Computed values

crystal	symmetry	system	theory	remark	result	experiment
NaCl-type SrO	-	-	PET-OMat-S (machine-learned potential)	-	volume 17.6 Å³/atom	volume 17.18 Å³/atom (diffraction)
Sr2AlNbO6	I4/m	+2.4% uniaxial strain along [110]	MACE-MPA-0+D3(BJ) (machine-learned potential)	-	energy relative to the unstrained cell 4.620 meV/atom; uniaxial stress, positive in tension 4.998 GPa	-
LaCaCu2Ga2	P-3m1	-	PET-OMAD-S (machine-learned potential)	doubtful: it relaxed to a cell whose proportions differ from the given one's by over 8%	elastic constant C44 23.89 GPa; Poisson's ratio (Hill average) 0.338; longitudinal speed of sound in a polycrystal 3.651 km/s; transverse speed of sound in a polycrystal 1.804 km/s; elastic Debye temperature 221.1 K	-
ordered GaAs0.25Sb0.75	P3m1	-	DFT-r2SCAN	-	volume 27.3 Å³/atom	-
BaSrAg2P2	P-3m1	-	DFT-HSE06	-	energy of formation -0.84 eV/atom	-
KBaHgSb	F-43m	-	DFT-PBEsol	-	elastic constant C44 19.15 GPa; Poisson's ratio (Hill average) 0.242; longitudinal speed of sound in a polycrystal 2.808 km/s; transverse speed of sound in a polycrystal 1.637 km/s; elastic Debye temperature 166.6 K	-
CoNiB2	Amm2	-	DFT-HSE06	-	energy of formation -0.14 eV/atom	-
Ti2NbPd	Fm-3m	-	DFT-PBEsol	-	volume 15.6 Å³/atom	-
In2Ga2P3As	Cmm2	-	DFT-PBEsol	-	transverse speed of sound in a polycrystal 2.837 km/s; elastic Debye temperature 329.2 K	-
CaPdGa2Si	Imm2	-	rSCAN	doubtful: it includes the strain energy of another functional's geometry	energy of formation -0.61 eV/atom	-
Lu3As2S	P-3m1	fixed Sc3As2S cell	DFT-PBEsol	-	phonon-limited resistivity at 300 K 14.7 μΩ cm	-
CaMgZn2Al	I-4m2	-	r2SCAN+D3(BJ)	doubtful: it includes the strain energy of another functional's geometry	energy of formation -0.23 eV/atom	-
Fe	Fm-3m	at 7.5 GPa	PBEsol+DMFT	-	theoretical band gap 0.00 eV	Fe (Im-3m) at ambient pressure: band gap 0 eV (a metal, no gap)
Co2SnGe2	P-3m1	-	DFT-HSE06	-	volume 15.0 Å³/atom	-
Ca2HfTaN4	P2/m	-	DFT-PBEsol	-	energy of formation -1.56 eV/atom	-
AlBN2	Pmn21	P = 16 GPa	DFT-r2SCAN	-	volume 7.6 Å³/atom	-
KAuC2	P42/mmc	+1.2% (001) biaxial strain	HISS	-	theoretical band gap 3.32 eV	-
Li2SOH2	Pmn21	-	DFT-PBEsol	-	lattice constant a 5.508 Å; lattice constant b 4.554 Å; lattice constant c 5.141 Å; density 1.647 g/cm³; mean distance to the nearest neighbour 1.440 Å	-
PbGe3O8	Cmmm	-	r2SCAN+rVV10	-	hole mass (harmonic mean over directions) 1.475 m_e	-
GaBP2	R3m	+1% biaxial strain in the (10-10) plane	MACE-MPA-0 (machine-learned potential)	-	volume 16.0 Å³/atom	-
NbMoN2	Pmc21	-	SevenNet-0 (machine-learned potential)	without LO-TO splitting	top optical phonon 540 cm-1	-
LiSr2AgAs2	P-6m2	-	DFT-PBEsol	-	elastic constant C33 65.59 GPa; elastic constant C44 33.42 GPa; Poisson's ratio (Hill average) 0.213; longitudinal speed of sound in a polycrystal 4.352 km/s; transverse speed of sound in a polycrystal 2.629 km/s; elastic Debye temperature 301.6 K	-
CuIn3As2S2	P-4m2	fixed CuIn3P2S2 cell	DFT-r2SCAN	-	lowest optical phonon at the zone centre (negative if imaginary) 38.11 cm⁻¹	-
Ga5In3N6As2	P3m1	-	DFT-r2SCAN	-	lowest optical phonon at the zone centre (negative if imaginary) 16.34 cm⁻¹	-